Simulation summary

crystal; space group; system; measured; method; remark; result
A15 Ta3Ge; No. 223; -; -; PET-OMAD-S (machine-learned potential); -; atomic volume 17 A^3/atom
Mn2FePd9; P4/mmm; on the lattice of Mn2FeNi9; -; r2SCAN+rVV10; -; magnetic moment 1.1 μB per atom
Ga2AlAs3; No. 44; +0.8% biaxial strain in the (001) plane; -; CHGNet 0.3.0 (machine-learned potential); without LO-TO splitting; highest Γ-point phonon frequency 207 1/cm
PbSn4S5; No. 139; -; -; PET-OMAD-S (machine-learned potential); -; formation energy from the elements -0.5 eV per atom
ThRu2Ge2; I4/mmm; +0.8% uniaxial strain along [110]; -; r2SCAN meta-GGA; without LO-TO splitting; highest Γ-point phonon frequency 283 1/cm
Lu4P2O3; P-6m2; -; -; SevenNet-0+D3(BJ) (machine-learned potential); -; elastic constant C44 11.57 GPa
MgFeO2; No. 47; -; -; DFT (PBEsol); -; magnetic moment 0.0 μB per atom
GeBi2Sb2Te7; No. 164; -; -; DFT (PBE); -; computed Eg (direct) 0.260 eV
Fe3GaO6; No. 146; -1% biaxial strain in the (0001) plane; -; DFT (PBE); -; out-of-plane strain ε⊥ for the (0001) orientation 0.857 %
cubic perovskite potassium tantalum oxide; -; -1.2% biaxial strain in the (001) plane; unstrained KTaO3 (Pm-3m): smallest direct gap 4.15 eV (295 K, spectroscopic ellipsometry); HSE06 hybrid DFT; -; computed Eg (direct) 3.679 eV
FeCo3PtNi3; P-4m2; -; -; BLYP; -; "density of states within about 0.2 eV of the Fermi energy 1.097 states/eV per atom; spin polarisation in the vicinity of the Fermi level -72.64 %; highest spin moment of any atom 2.822 Bohr magnetons"
CaBiI; Fmmm; -; -; DFT (PBE); -; atomic volume 35 A^3/atom
rutile (titania); -; at 7.5 GPa; TiO2 (P42/mnm) at ambient pressure: volume 10.39 Å³/atom (300 K, diffraction); CHGNet 0.3.0 (machine-learned potential); -; atomic volume 10 A^3/atom
TiWAl4; No. 38; -; -; DFT (PBE); -; formation energy from the elements -0.2 eV per atom
hexagonal barium titanium trisulfide; No. 194; -; a = 6.743, c = 5.832 Å (2H-BaNiO3 type); DFT (PBE); -; "length of lattice vector a 6.811 angstrom; unit cell dimension c 5.840 angstrom; theoretical density 3.983 g/cc; avg. NN distance rNN 2.630 angstrom"
L10 PdFe; -; -; -; DFT (PBE); -; lowest zone-center optical phonon frequency (negative if imaginary) 163.4 1/cm